Ti₂GeC MAX phase by phonons alone in r2SCAN, at 300 K -> electron λ_mfp (300 K, r2SCAN) 7.4 nm
BaHfN2 (space group P4/nmm) by r2SCAN -> formation enthalpy -1.56 eV/atom
ruarsite (RuAsS) (space group P2₁/c), wavelength: 355, thickness: 2000, diameter: 50, bias: 3, gap: HSE06, bands: semilocal by a photodiode's simulation (drift-diffusion, with HSE06's gap and AMSET on r2SCAN's bands) -> photodiode f_3dB 2.32 GHz, quantum efficiency η at λ = 355 nm 100 %, bandwidth-efficiency product (BEP) 2.32 GHz, saturation current density J_sat 218.6 A/cm²
1T-PdSe₂ by optB86b-vdW -> formation enthalpy -0.30 eV/atom
Sc₄SbS₃ (space group P6₃/mmc) by r2SCAN -> total magnetic moment per atom 0.00 μB/atom
Ga₄RhNi₃ (011̄2) (space group R3), NM calculation by r2SCAN -> surface formation energy 1.62 J/m^2
TiGaOF₅ (space group P1) by r2SCAN, Reuss's bound at 300 K -> bulk modulus in the Reuss approximation at T = 300 K from the r2SCAN meta-GGA 21.2 GPa
SnZnSb₂ (space group I4̄2d) by r2SCAN+rVV10 -> LTC in the direction of easiest heat flow at 300 K from the phonon Boltzmann equation at the r2SCAN level 12.60 W/m-K, isotope effect P = κ_pure/κ_nat − 1 on the lattice thermal conductivity at 300 K in vdW-corrected r2SCAN 2.19 %
V₃Bi₂Ca₃O₁₄ (space group P1̄) by r2SCAN -> total magnetic moment per atom 0.00 μB/atom
Y₆CaTe₈ (space group Fm3̄m) by r2SCAN+rVV10 -> ρ_calc 5.73 g/cm3, energy above the convex hull of competing phases 24 meV atom⁻¹, E_coh 4.87 eV/atom, electronic density of states at the Fermi level N(E_F) 0.32 per eV per atom
FeSrSbO₆ (space group P312) by r2SCAN -> formation enthalpy -1.89 eV/atom
YZn12 (space group I4/mmm) by r2SCAN -> ρ_calc 7.39 g/cm3, E_coh 1.89 eV/atom, electronic density of states at the Fermi level N(E_F) 0.178 per eV per atom
BeZn₃S₄ (space group R3m) by Boltzmann equation in the hybrid HSE06 -> coherence fraction κ_C/κ_L at 300 K (HSE06, BTE) 1.70 %, κ_L,max/κ_L,min at 300 K (HSE06, BTE) 1.10, lowest principal lattice thermal conductivity (LTC) at 300 K from an HSE06 phonon BTE calculation 15.87 W/m-K, average fractional linewidth Γ/ω at T = 300 K from the HSE06 phonon BTE 1.27 %, HSE06 lattice thermal conductivity κ_lat at 300 K, averaged over x, y and z 16.91 W/m-K
InBi₃O₆ (space group Cmc2₁) by r2SCANh -> total magnetic moment per atom 0.00 μB/atom
Pb4Hf3TeO13 (space group R3m) by crystal optics for second-harmonic generation (r2SCAN's bands, shifted to HSE06's gap) -> optical birefringence at 1064 nm 0.012
Sn₄Co₃ (510) (space group C2/m) by r2SCAN -> surface formation energy 1.08 J/m^2
LuAuSn (space group F-43m) by r2SCAN -> cell volume per atom 24.1 Å³ per atom; vs observed: volume = 23.58 Å³/atom (diffraction)
Zn₃HgTe₄ (space group Pmn2₁) by HSE06 -> calculated energy band gap 1.57 eV
Zn₃MgSe₄ (space group P4̄3m) by Boltzmann equation in r2SCAN+rVV10 -> relative coherence contribution to the lattice thermal conductivity at 300 K (BTE, r2SCAN) 1.00 %, ratio of largest to smallest principal lattice thermal conductivity at 300 K from the phonon Boltzmann equation at the r²SCAN level 1.00, lattice thermal conductivity along the least conductive direction at 300 K (BTE, r2SCAN) 13.13 W/m-K, average phonon broadening relative to mode frequency at 300 K from the BTE with the r2SCAN functional 0.80 %, isotropically averaged lattice contribution to the thermal conductivity at 300 K (vdW-corrected r2SCAN) 13.13 W/m-K
ZrSc₄N₄ (space group I4/m) by r2SCAN -> degree of cancellation of the positive thermal expansivity contribution by negative-γ phonon modes at T = 300 K (r2SCAN meta-GGA) 0.00 %, α_V/3 at 300 K (r2SCAN, full QHA) 7.4 ppm/K, thermal expansion mismatch (r2SCAN mean α_L at 300 K vs. 21 × 10⁻⁶/K) 13.8 ppm/K
GaAsO₄ (101) (space group C222₁) by r2SCAN -> surface formation energy 0.82 J/m^2
BaFe2O4 (space group Cmc21) by Boltzmann equation in r2SCAN+U (remark: without scattering by spins) -> r2SCAN+U anisotropy ratio (max/min) of the lattice thermal conductivity at 300 K 1.21, lattice thermal conductivity along the least conductive direction at 300 K (r2SCAN+U) 2.08 W/m-K, directionally averaged κ_L at 300 K (BTE, r2SCAN+U) 2.28 W/m-K
Ti4N (space group C2/m) by r2SCAN -> modulus of rigidity 91 GPa, Young modulus 228 GPa
MgAg₂GeTe₄ (space group I4̄2m) by MPB, on r2SCAN with the gap of HSE06 -> shortest wavelength with anomalous dispersion in a waveguide 1818 nm
LaCrO4Cl (space group C2/m) by r2SCAN+U -> formation enthalpy -2.51 eV/atom
Ta8Mo (space group I4/mmm), (110) surface by r2SCAN -> workfunction 4.84 eV
chalcopyrite InGaP2 (space group I-42d) by HSE06+D3, of the electrons alone, at long wavelengths -> birefringence 0.021, index of refraction 2.982
KSc5Se8 (space group C2/m) by DD-r2SCANH with spin-orbit coupling -> calculated energy band gap 2.05 eV
Ga₃CuAs₂Te₂ (space group P4̄m2) by r2SCAN+rVV10 -> ρ_calc 5.70 g/cm3, energy above the convex hull of competing phases 16 meV atom⁻¹, E_coh 3.40 eV/atom
Ag₂GeTe₂Se (space group Cc) by HSE06 -> calculated energy band gap 1.14 eV
Sc2TiO5 (space group Cmc21) by HSE06 -> phonon thermal conductivity in the direction of highest conductivity at 300 K from HSE06 Boltzmann transport calculations 9.94 W/m-K, increase in lattice thermal conductivity on isotopic purification at 300 K (HSE06) 0.13 %
MgTi4N5 (space group Immm) by r2SCAN+DMFT at 600 K with no U on the anions, paramagnetic, from the conductivity under 0.5 eV -> plasma energy from the DMFT conductivity integrated up to 0.5 eV 5.00 eV